Computed values

C2N2Se3 [Pnma]; rVV10; calculated Eg: 1.6 eV
CoSeCl [C2/m]; MS-B86bl; calculated Eg: 1.3 eV
NbY6Se12 [R-3], -3% (0001) biaxial strain; DFT-PBEsol; calculated Eg: 0.0 eV
Hf6NO [R-3]; hybrid DFT (HSE06); calculated Eg: 0.0 eV
Os7W6 [R-3m]; HSEsol; calculated Eg: 0.0 eV
CsCuBr3 (cesium copper tribromide) [I4/mmm], uniaxial [001] strain of +2.4%; DFT-PBEsol; calculated Eg: 0.2 eV [observed: unstrained CsCuBr3 (orthorhombic, face-sharing octahedral dimers, C2221): band gap 1.8 eV (powder, 300 K, diffuse reflectance UV-Vis)]
SiGeC2 [P3m1], under 8 GPa pressure; PBEsol+D3(BJ); calculated Eg: 1.6 eV
FeSn2Te2F2 [P-4m2]; hybrid DFT (HSE06) (remark: doubtful: the cell isn't fully relaxed); calculated Eg: 0.7 eV
Ce2O2Cl5 [Cmmm], -2.25% biaxial strain in the (010) plane; HSE03; calculated Eg: 0.0 eV
FeLuSr2O6 [Fm-3m], -2% (001) biaxial strain; hybrid DFT (HSE06) (remark: not the ground state); calculated Eg: 1.7 eV
Pd5Ca [F-43m], in the SrPd5 lattice; hybrid DFT (HSE06); calculated Eg: 0.0 eV
Sn2Zn4Rh8CdMg [I4/mmm], in the MgCdRh8Zn4Ge2 lattice; HISS; calculated Eg: 0.0 eV